Q: What does DFT-PBE give for stannic oxide in P3221?
A: The shear modulus (Hill average) is 6.57 GPa, the Young's modulus (Hill average) is 17.41 GPa, the elastic constant C11 is 21.65 GPa, the elastic constant C12 is 13.18 GPa and the elastic constant C13 is 10.06 GPa.
Measurements on SnO2 (P42/mnm) find a shear modulus of 101.8 GPa (single crystal, average of measured elastic constants) and a Young's modulus of 262 GPa (single crystal, Voigt-Reuss-Hill average of ultrasonic elastic constants).

Task: estimate the DFT (LDA) result for InBP2 in P-4m2.
Answer: bulk modulus 105 GPa

Task: estimate the DFT-PBEsol result for bct tin in I4/mmm (input structure in space group I4/mmm).
Answer: density of states within about 0.2 eV of the Fermi level 0.540 states/eV per atom, mean Fermi velocity 15.30 10⁵ m/s, shear modulus (Hill average) 12.46 GPa, Young's modulus (Hill average) 34.80 GPa, energy relative to the β-tin structure 19.79 meV/atom and Poisson's ratio (Hill average) 0.396
When Sn (beta (white tin), I41/amd) is measured, the Poisson's ratio is 0.33. When Sn (body-centred tetragonal, I41/amd) is measured, the shear modulus is 19 GPa and the Young's modulus is 55 GPa.

Q: What does DFT-PBEsol give for RuNbO4 in Cmmm?
A: The elastic Debye temperature is 526.4 K.